Simulation summary

* MgZn3S4 in R3m, #160: HSE06 calculated minimum direct band gap 3.417 eV; vs experiment: Zn0.75Mg0.25S (alloy, P63mc): band gap 3.95 eV (film, 300 K, optical transmission)